Calculations on Nb4BPTe2 in P-3m1, #164 with PBE yield an energy of formation of -0.5 eV/atom. With PBE, we obtain for WMoN2 in P3m1 an energy of formation of -0.1 eV/atom. With HSE06, we obtain for sodium bismuth titanate (NaBiTi2O6) in P4mm, #99 a calculated smallest direct gap of 4.103 eV. As measured, NaBiTi2O6 (alloy, R3c) has a band gap of 3.26 eV (diffuse reflectance). With PBE, we obtain for L21 LuAu2In a volume of 21 Å³/atom. As measured, it has a volume of 19.84 Å³/atom (diffraction). Calculations on Mg4NAsCl2 in I-4m2, #119 (with the lattice vectors of Mg4NPCl2) with AM05 yield a calculated smallest direct gap of 1.472 eV. With PBE, we obtain for ordered Hf0.5Zr0.5Ge in Pmmn, #59 a calculated band gap of 0.0 eV. Calculations on NiHg4 in Im-3m, #229 with PBEsol (remark: doubtful) yield a density of states within about 0.2 eV of the Fermi level of 0.250 states/eV per atom. With PBEsol, we obtain for FeCoNi in P3m1, #156 a volume of 11 Å³/atom. Calculations on hafnium disulfide (HfS2) in Fd-3m, #227 with HSE06@PBE yield a calculated band gap of 1.6 eV. Experimentally, HfS2 (C6) has a band gap of 1.96 eV (indirect). Calculations on Sc2AlN3 in C2/m, #12 (-4.5% axial strain in the [100] direction) with PBEsol yield a lattice constant a of 15.24 Å, a lattice constant b of 3.091 Å, a lattice constant c of 5.401 Å, a density of 4.370 g/cm³, a mean distance to the nearest neighbour of 2.107 Å and a shortest distance from N to its first shell of neighbours of 2.057 Å. With HSE06@PBE, we obtain for Si2As3PO14 in P1, #1 ((001) biaxial strain, ε = +1%) a calculated smallest direct gap of 4.572 eV. Calculations on BaCaSn2O6 in Fm-3m, #225 with LDA yield a volume of 13 Å³/atom. With MACE-MPA-0 (machine-learned potential), we obtain for MgAu2Al in P63/mmc, #194 (-3% axial strain in the [0001] direction) an energy relative to the unstrained cell of 5.577 meV/atom and a uniaxial stress, positive in tension of -3.509 GPa. With PBE, we obtain for YPb2TaO6 in Pmm2, #25 (remark: without LO-TO splitting) a top optical phonon of 802 cm-1. With r2SCAN, we obtain for Sr2TiTaO6 in P4/mmm, #123 ([110]–[001] shear strain: +0.75%) a density of states within about 0.2 eV of the Fermi level of 0.213 states/eV per atom, an energy relative to the unstrained cell of 0.197 meV/atom and a shear stress of 0.681 GPa. Calculations on ordered Sn0.25Si0.25Ge0.5 in Pmm2, #25 with PBEsol yield an energy of formation of 0.1 eV/atom. Calculations on SrCaCr2Bi4 in P4mm, #99 with PBE (remark: not the ground state) yield a spin polarisation near the Fermi level of 56.66 % and a largest spin moment on one atom of 3.426 μB. With PBE, we obtain for a sheet of CdBr2 (remark: without LO-TO splitting) a top optical phonon of 170 cm-1. Calculations on MnGa2Al in Fm-3m, #225 with PBE (remark: not the ground state) yield a volume of 16 Å³/atom. Calculations on a two-dimensional (2D) nanosheet of germanium selenide (GeSe) (uniaxial ε = +3% along the shortest lattice translation) with PBEsol yield a lattice constant a of 4.060 Å, a lattice constant b of 3.975 Å, a mean distance to the nearest neighbour of 2.497 Å, a height between the outermost atoms of 2.651 Å, a shortest distance from Se to its first shell of neighbours of 2.497 Å and a longest distance from Se to its first shell of neighbours of 2.710 Å. With PET-OMat-S (machine-learned potential), we obtain for W3AlC2 in P63/mmc, #194 (remark: without LO-TO splitting) a top optical phonon of 643 cm-1. With PBEsol, we obtain for ZrMnAu in C2/m (-2% biaxial strain in the (010) plane) a calculated band gap of 0.0 eV. With PBE+D3(BJ), we obtain for ordered Sn0.25Ge0.75O2 in Immm, #71 a hole mass (harmonic mean over directions) of 1.345 m_e. With WC, we obtain for NaAgCl2 in P4/mmm, #123 an energy of formation of -1.3 eV/atom. With LDA, we obtain for Sc2In3AlN6 in Pm, #6 (remark: doubtful) a hole mass (harmonic mean over directions) of 0.740 m_e. With PBE, we obtain for CuZr in Cmcm a density of states within about 0.2 eV of the Fermi level of 0.927 states/eV per atom. With PBEsol, we obtain for Cd3Mg3S5Te in P3m1, #156 ([0001]–[1-100] shear strain: +6.75%) a mean distance to the nearest neighbour of 2.498 Å, a shortest distance from Cd to its first shell of neighbours of 2.511 Å and a longest distance from Cd to its first shell of neighbours of 2.815 Å. Calculations on In3GaSe4 in P3m1 with PET-OMAD-S+D3(BJ) (machine-learned potential) yield an elastic constant C44 of 6.16 GPa. Calculations on LaAuIn in P-62m, #189 with optB88-vdW (remark: doubtful: it includes the strain energy of another functional's geometry) yield an energy of formation of -0.8 eV/atom. With optB88-vdW, we obtain for silver (Ag) a volume of 18 Å³/atom. In experiments on it, the volume is 17.06 Å³/atom (diffraction). With PBE, we obtain for SrRuO3 in C2/m a shortest distance from Ru to its first shell of neighbours of 1.951 Å and a longest distance from Ru to its first shell of neighbours of 2.014 Å. With HSE06, we obtain for HfZrO4 in P-4m2 (at 20 GPa) a calculated band gap of 5.9 eV.